First-principles data

We ran HSE06 on KScO2 (space group P63/mmc, no. 194) (under 10 GPa) and found that its lattice parameter along the a axis is 3.144 angstrom, its length of lattice vector c is 11.87 angstrom, its density is 3.793 g/cc, its mean nearest-neighbour distance is 2.239 angstrom and its mean distance d_avg of the 6 nearest atoms from the Sc site is 2.113 angstrom. Experimentally, KScO2 (α-NaFeO2 type, R-3m) at ambient pressure has a density of 3.46 g/cm³ (powder).
We ran GW (G0W0@r2SCAN) on tetragonal CaTiO3 (+1.6% strain applied along the [100] axis) and found that its calculated bandgap energy is 3.89 eV. Experiment gives unstrained CaTiO3 (perovskite, Pnma) a band gap of 3.56 eV.
When Cu3AlS4 (space group I-42m, no. 121) is calculated with HSE06, the calculated bandgap energy is 0.00 eV.
We ran HSE06 on YCuTe2 (space group P-3m1) and found that its calculated bandgap energy is 0.71 eV. Experimentally, it has a band gap of 0.6 eV (low-temperature trigonal, ceramic).
When SrInB2O6 (space group R-3, no. 148) is calculated with r2SCAN-L, the cell volume per atom is 12.6 Å³ per atom.
When VPt2SSe5 (space group P3m1, no. 156) (moments aligned ferromagnetically) is calculated with HSE06 (remark: doubtful: the run may have ended in a false, metastable or unconverged electronic or spin state), the net magnetization is 0.12 μB/atom.
When Pb3CdSSe3 (space group Imm2, no. 44) is calculated with r2SCAN, the me* is 0.42 m_e.
When AlBN2 (space group P3m1, no. 156) (biaxially strained by +1.5% in the (0001) plane, cell otherwise fixed) is calculated with LDA, the ΔE vs. the undeformed cell is 6.824 meV atom⁻¹ and the avg. in-plane stress (+ = tension) is 8.832 GPa.
When Ag2CuIn (space group P4/mmm, no. 123) is calculated with MACE-MPA-0 (machine-learned potential), the Voigt–Reuss–Hill shear modulus is 21.81 GPa, the VRH-averaged elastic modulus E is 60.00 GPa, the C11 is 97.71 GPa, the C12 is 78.75 GPa, the C13 is 67.45 GPa and the C33 is 99.65 GPa.
When ordered Hf0.25Ti0.75O2 (space group P422, no. 89) (at the lattice parameters of HfZr3O8) is calculated with DD-PBE0+SOC, the E_onset (α = 10 μm⁻¹) is 3.383 eV, the R at 589 nm is 19.47 %, the n(589 nm) is 2.580, the Im(ñ) at 589 nm is 0.000, the n(193 nm) is 2.377 and the Im(ñ) at 193 nm is 1.567.
We ran PBEsol on ordered Ca2Zn0.5Cd0.5 (space group P4/nmm, no. 129) and found that its enthalpy of formation is -0.20 eV atom⁻¹.
When B1 GaAs is calculated with PBEsol, the cell volume per atom is 18.7 Å³ per atom. When GaAs (F-43m) is measured, the volume is 22.59 Å³/atom (diffraction).
We ran MACE-MPA-0 (machine-learned potential) on NiAg2CuIn2 (space group P3m1, no. 156) and found that its bulk modulus B0 is 95 GPa.
When Cs2LiCrH6 (space group P-3m1, no. 164) (at the lattice parameters of Rb2LiCrH6) is calculated with WC, the net magnetization is 0.30 μB/atom.
We ran MACE-MPA-0 (machine-learned potential) on ordered Mg0.75Zn0.25S (space group P-43m, no. 215) and found that its enthalpy of formation is -1.26 eV atom⁻¹.
When CS2 (space group Pbcn, no. 60) is calculated with HSE06+D3, the calculated min. direct gap is 4.102 eV and the reciprocal of the direction-averaged inverse hole effective mass is 1.365 m_e.